When Ba2CdSe3 [Pnma, orthorhombic] is calculated with HSE06, the optical permittivity ε_opt is 5.47, the refractive index n is 2.34, the double refraction is 0.030, the sub-bandgap reflectance is 0.161 and the electronic dipole polarizability is 26.6 Å³ per formula unit. We ran r2SCAN on In2GaF5 [P4/mmm, tetragonal] (remark: has imaginary modes) and found that its optical permittivity ε_opt is 3.10, its refractive index n is 1.76, its double refraction is 0.081, its sub-bandgap reflectance is 0.076, its electronic dipole polarizability is 14.6 Å³ per formula unit and its ω_LO,max is 525 cm^-1. When BaYZn3GaO7 [P6_3mc, hexagonal] is calculated with HSE06, the optical permittivity ε_opt is 3.53, the refractive index n is 1.88, the double refraction is 0.003, the sub-bandgap reflectance is 0.093 and the electronic dipole polarizability is 19.6 Å³ per formula unit. We ran r2SCAN on CaGa2P2 [P6_3/mmc, hexagonal] and found that its optical permittivity ε_opt is 10.4, its ε_ion is 5.72, its refractive index n is 3.23, its double refraction is 0.076, its sub-bandgap reflectance is 0.277 and its electronic dipole polarizability is 18.9 Å³ per formula unit. We ran r²SCAN and r²SCAN+rVV10 on Na3ErCl6 [P2_1/c, monoclinic] and found that its optical permittivity ε_opt is 2.69, its refractive index n is 1.64, its double refraction is 0.009, its sub-bandgap reflectance is 0.059, its electronic dipole polarizability is 20.7 Å³ per formula unit and its ω_LO,max is 301 cm^-1. We ran r²SCAN and r²SCAN+rVV10 on Au2GeS3 [Cmc2_1, orthorhombic] and found that its optical permittivity ε_opt is 6.79, its ε_ion is 1.29, its refractive index n is 2.61, its double refraction is 0.387, its sub-bandgap reflectance is 0.198 and its electronic dipole polarizability is 21.7 Å³ per formula unit. When HgC10N2H8Br2 [Cmmm] is calculated with r²SCAN and r²SCAN+rVV10 (remark: has imaginary modes), the optical permittivity ε_opt is 3.54, the ε_ion is 3.00, the refractive index n is 1.88, the double refraction is 0.352, the sub-bandgap reflectance is 0.094 and the electronic dipole polarizability is 31.1 Å³ per formula unit. We ran r2SCAN on wurtzite-derived ZnTiN2 and found that its optical permittivity ε_opt is 7.25, its ε_ion is 7.49, its refractive index n is 2.69, its double refraction is 0.092, its sub-bandgap reflectance is 0.210 and its electronic dipole polarizability is 7.72 Å³ per formula unit. We ran HSE06 on SrFeN3 [Cmcm, orthorhombic] and found that its optical permittivity ε_opt is 8.24, its refractive index n is 2.87, its double refraction is 0.981, its sub-bandgap reflectance is 0.234 and its electronic dipole polarizability is 11.7 Å³ per formula unit. When BaO (Fm-3m) is measured, the refractive index is 1.9 (300 K, over 400-700 nm). When BaO (rock-salt, Fm-3m) is measured, the electronic permittivity is 3.8. We ran r2SCAN on BaO [P6_3/mmc, hexagonal] and found that its optical permittivity ε_opt is 4.00, its ε_ion is 33.5, its refractive index n is 2.00, its double refraction is 0.021, its sub-bandgap reflectance is 0.111 and its electronic dipole polarizability is 5.03 Å³ per formula unit. When perovskite YGaO3 [Pnma, orthorhombic] is calculated with r2SCAN, the optical permittivity ε_opt is 4.20, the ε_ion is 14.8, the refractive index n is 2.05, the double refraction is 0.031, the sub-bandgap reflectance is 0.118 and the electronic dipole polarizability is 6.76 Å³ per formula unit. We ran HSE06 on SrZrV2O8 [P-3m1, trigonal] and found that its optical permittivity ε_opt is 3.54, its refractive index n is 1.88, its double refraction is 0.064, its sub-bandgap reflectance is 0.093 and its electronic dipole polarizability is 20.6 Å³ per formula unit. We ran r2SCAN on PbSc2S4 [Pnma] and found that its optical permittivity ε_opt is 8.53, its ε_ion is 43.4, its refractive index n is 2.92, its double refraction is 0.034, its sub-bandgap reflectance is 0.240 and its electronic dipole polarizability is 25.9 Å³ per formula unit. We ran r²SCAN and r²SCAN+rVV10 on PdSiSe3 [C2/m, monoclinic] and found that its optical permittivity ε_opt is 8.01, its ε_ion is 0.87, its refractive index n is 2.83, its double refraction is 0.835, its sub-bandgap reflectance is 0.228 and its electronic dipole polarizability is 20.0 Å³ per formula unit. We ran PBEsol+U on LiMnVF6 [P42nm] and found that its optical permittivity ε_opt is 2.51, its ε_ion is 5.48, its refractive index n is 1.58, its double refraction is 0.026, its sub-bandgap reflectance is 0.051 and its electronic dipole polarizability is 8.43 Å³ per formula unit. When Mg2ZrO4 [C2/m, monoclinic] is calculated with HSE06, the optical permittivity ε_opt is 3.14, the refractive index n is 1.77, the double refraction is 0.181, the sub-bandgap reflectance is 0.078 and the electronic dipole polarizability is 8.98 Å³ per formula unit. We ran HSE06 on CsRe(H3PO4)(HPO4)2 [P-1, triclinic] and found that its optical permittivity ε_opt is 2.50, its refractive index n is 1.58, its double refraction is 0.038, its sub-bandgap reflectance is 0.051 and its electronic dipole polarizability is 22.3 Å³ per formula unit. We ran r2SCAN on BaNd2O4 [Pnma, orthorhombic] and found that its optical permittivity ε_opt is 4.21, its ε_ion is 18.9, its refractive index n is 2.05, its double refraction is 0.045, its sub-bandgap reflectance is 0.119 and its electronic dipole polarizability is 14.9 Å³ per formula unit. We ran r2SCAN on Sr3ZnON2 [P4/mmm, tetragonal] and found that its optical permittivity ε_opt is 4.99, its ε_ion is 12.4, its refractive index n is 2.23, its double refraction is 0.286, its sub-bandgap reflectance is 0.145 and its electronic dipole polarizability is 17.5 Å³ per formula unit. We ran HSE06 on YZnF5 [C2/c, monoclinic] and found that its optical permittivity ε_opt is 2.12, its refractive index n is 1.46, its double refraction is 0.015, its sub-bandgap reflectance is 0.035 and its electronic dipole polarizability is 6.60 Å³ per formula unit. In experiments on ZrO2 (P42/nmc), the electronic permittivity is 4.9 (tetragonal, average over directions). In experiments on ZrO2 (phase not stated), the size of the birefringence is 0.07. In experiments on ZrO2 (tetragonal, P42/nmc), the refractive index is 2.05 (film, visible region, approximate). When t-ZrO2 is calculated with HSE06, the optical permittivity ε_opt is 4.74, the refractive index n is 2.18, the double refraction is 0.110, the sub-bandgap reflectance is 0.137 and the electronic dipole polarizability is 4.49 Å³ per formula unit. We ran r²SCAN and r²SCAN+rVV10 on Bi2MgTe4 [R-3m, rhombohedral] and found that its optical permittivity ε_opt is 14.3, its ε_ion is 26.6, its refractive index n is 3.78, its double refraction is 0.635, its sub-bandgap reflectance is 0.338 and its electronic dipole polarizability is 44.9 Å³ per formula unit. When AgCoF6 [P-1, triclinic] is calculated with HSE06, the optical permittivity ε_opt is 3.40, the refractive index n is 1.84, the double refraction is 0.355, the sub-bandgap reflectance is 0.088 and the electronic dipole polarizability is 10.6 Å³ per formula unit. When MgZrO3 [R3c] is calculated with HSE06, the optical permittivity ε_opt is 3.82, the refractive index n is 1.95, the double refraction is 0.036, the sub-bandgap reflectance is 0.104 and the electronic dipole polarizability is 6.64 Å³ per formula unit. When Sr2LaRhO6 [P2_1/c, monoclinic] is calculated with PBEsol+U, the optical permittivity ε_opt is 12.2, the ε_ion is 18.6, the refractive index n is 3.50, the double refraction is 0.580, the sub-bandgap reflectance is 0.308 and the electronic dipole polarizability is 27.1 Å³ per formula unit. As measured, Cu2ZnGeS4 (I-4) has a refractive index of 2.65 (at 886 nm, variable-angle spectroscopic ellipsometry). As measured, Cu2ZnGeS4 (phase not stated) has an electronic permittivity of 6.3 (Sellmeier extrapolation to infinite wavelength, spectroscopic ellipsometry). When kesterite-type Cu2ZnGeS4 is calculated with r2SCAN, the optical permittivity ε_opt is 8.22, the ε_ion is 2.19, the refractive index n is 2.87, the double refraction is 0.009, the sub-bandgap reflectance is 0.233 and the electronic dipole polarizability is 25.0 Å³ per formula unit. We ran r2SCAN on Sr4RhNbO8 [Cmmm, orthorhombic] and found that its optical permittivity ε_opt is 4.97, its ε_ion is 14.1, its refractive index n is 2.23, its double refraction is 0.144, its sub-bandgap reflectance is 0.145 and its electronic dipole polarizability is 26.7 Å³ per formula unit. When BaBiO(AsO4) [P-1, triclinic] is calculated with HSE06, the optical permittivity ε_opt is 3.42, the refractive index n is 1.85, the double refraction is 0.137, the sub-bandgap reflectance is 0.089 and the electronic dipole polarizability is 14.7 Å³ per formula unit. When KSmSe2 [R-3m, rhombohedral] is calculated with HSE06, the optical permittivity ε_opt is 4.96, the refractive index n is 2.23, the double refraction is 0.297, the sub-bandgap reflectance is 0.145 and the electronic dipole polarizability is 16.1 Å³ per formula unit. When Cu4HfSe4 [I-42m, tetragonal] is calculated with HSE06, the optical permittivity ε_opt is 7.06, the refractive index n is 2.66, the double refraction is 0.005, the sub-bandgap reflectance is 0.205 and the electronic dipole polarizability is 29.7 Å³ per formula unit. We ran HSE06 on InHf3F15 [R-3c, rhombohedral] and found that its optical permittivity ε_opt is 2.44, its refractive index n is 1.56, its double refraction is 0.001, its sub-bandgap reflectance is 0.048 and its electronic dipole polarizability is 18.0 Å³ per formula unit. We ran HSE06 on Sr2CoN2 [I4/mmm, tetragonal] and found that its optical permittivity ε_opt is 5.73, its refractive index n is 2.39, its double refraction is 0.229, its sub-bandgap reflectance is 0.169 and its electronic dipole polarizability is 13.6 Å³ per formula unit.